crystal	symmetry	experiment	functional	formation enthalpy [eV/atom]
Y2NCl3	C2/c, no. 15	-	DFT-HSE06	-2.30
RhNbO4	Cmmm	-	DFT-r2SCAN	-2.04
Sc2Cu	I4/mcm, no. 140	-	DFT-PBE	-0.13
CoRhPd6	Fm-3m	-	DFT-r2SCAN	0.03
Fe(OH)3 (iron(III) hydroxide)	P6_3, no. 173	Fe(OH)3 (phase not stated): formation enthalpy -201.8 kcal/mol (298 K)	DFT-r2SCAN	-1.24
Ag2NiCl6	C2/m, no. 12	-	r²SCAN+rVV10	-0.73
Lu2O2Te	I4/mmm	-	r²SCAN+rVV10	-3.21
2-MnP4	P-1	-	r²SCAN+rVV10	-0.37
LiEuCl3	Cmcm, no. 63	-	r²SCAN+rVV10	-2.54
Zr2TiI6	P2_1/m, no. 11	-	r²SCAN+rVV10	-0.98
Hg6Ge3S11	P1	-	DFT-r2SCAN	-0.25
Sr2FeSbO6	P2_1/m, no. 11	-	r²SCAN+U	-2.44
LiBeN	P2_1/c, no. 14	-	DFT-PBE	-0.82
VPN3	C2/c, no. 15	-	DFT-r2SCAN	-0.72
GdPd7Be	F-43m, no. 216	-	DFT-r2SCAN	-0.49
LiRuF4	I41md	-	DFT-r2SCAN	-2.31
BaFeO2F	Imma	-	DFT-r2SCAN	-2.72
LuBiTe2S	Pnma	-	r²SCAN+D4	-1.09
Mn3Al	Pm-3n, no. 223	-	DFT-PBE	-0.06
Mn2ReO6	P4_2/mnm, no. 136	-	DFT-r2SCAN	-1.91
Mn7O4F6	I-4m2, no. 119	-	r²SCAN+U	-2.43
Ni2MnCl6	P-31m, no. 162	-	r²SCAN+U	-1.23
K2NiBr6	P-3m1, no. 164	-	r²SCAN+rVV10	-1.03
barringerite (diiron phosphide)	-	formation enthalpy -160.2 kJ/mol (298 K)	DFT-PBE	-0.47
MoNBr	C2/m, no. 12	-	DFT-r2SCAN	-0.45
Sc2Zr5O13	P1	-	DFT-PBE	-3.42
YbPt3	Pm-3m	-	DFT-PBE	-0.73
KMo2F7	Fm-3m, no. 225	-	r²SCAN+U	-2.58
cristobalite-type phosphorus oxynitride	I2_12_12_1, no. 24	PON (alloy, I-42d): formation enthalpy -371.7 kJ/mol (298 K, high-temperature solution calorimetry in sodium molybdate melt)	DFT-PBE	-1.10
K2TaCl6	P21/c	K2TaCl6 (phase not stated): formation enthalpy -1648 kJ/mol (single crystal, 298 K)	r²SCAN+rVV10	-1.96
NaLi5O3	Imm2, no. 44	-	DFT-r2SCAN	-1.82
TaSiI3Cl5	Pm, no. 6	-	r²SCAN+rVV10	-1.14